Calculated properties

Cu1 Ga1 Mg2 Se4 (I4̄, No. 82), 2 GPa by r2SCAN meta-GGA -> atomic volume 23.2 Å³/atom
ordered AuTe₀.₅S₀.₅ (Cmc2₁, No. 36) by DFT (PBEsol) -> formation energy 0.07 eV/atom
Al1 B1 Ga4 N6 (P3m1, No. 156) by DFT (PBEsol) -> hole effective mass (harmonic mean over directions) 0.578 m₀
Cr1 Ir1 Mn2 (Fm3̄m, No. 225) by DFT (PBEsol) (remark: doubtful) -> atomic volume 12.7 Å³/atom
double perovskite LiLa₂TaO₆ by r2SCAN+D3(BJ)-ATM -> frequency of the lowest Γ-point optical mode (negative values denote imaginary frequencies) 66.46 cm^-1, mean clamped-ion dielectric constant 4.438, isotropically averaged refractive index n(λ → ∞) 2.107
IrRu3 (C2/m) by PBEsol+DMFT -> largest long-lived d-shell local moment in the paramagnetic state 0.122 μB, largest unscreened (instantaneous) d-shell local moment 1.589 μB, quasiparticle mass enhancement 1/Z 1.172
ordered CdSe₀.₂₅Te₀.₇₅ (P3m1, No. 156) by Stillinger-Weber (force field) -> atomic volume 32.3 Å³/atom
Co2 Cu2 O6 Te1 (C2/m, No. 12) by DFT (PBEsol) -> electronic DOS in a window of about ±0.4 eV centered on the Fermi energy 0.586 states/eV per atom, spin polarisation in the vicinity of the Fermi level -56.80 %, largest on-site spin moment 2.528 μB
S1 Se3 Sn6 Te2 (P3m1, No. 156) by r2SCAN meta-GGA (remark: doubtful: the gap is so narrow that the bands may be inverted) -> electron effective mass m* 0.14 m₀
C38H22 (P21/c), at 1 GPa by DD-r2SCANH -> calculated direct band gap 2.353 eV
Au1 P1 Te1 (Cm, No. 8), +1.2% [010] uniaxial strain by MGGAC (remark: doubtful) -> average Fermi velocity 6.732 10⁵ m/s
rocksalt gallium phosphide by PET-MAD-S 1.6 (machine-learned potential) -> Voigt–Reuss–Hill shear modulus 54.72 GPa, modulus of elasticity (Hill average) 138.3 GPa, single-crystal elastic constant C11 182.2 GPa, single-crystal elastic constant C12 55.45 GPa, single-crystal elastic constant C44 49.62 GPa, isotropic Poisson ratio (VRH) 0.264 [measured: GaP (F-43m): shear modulus 56 GPa (polycrystal, 298 K), Young's modulus 139 GPa (polycrystal, 298 K), Poisson's ratio 0.244 (isotropic average of measured elastic constants)]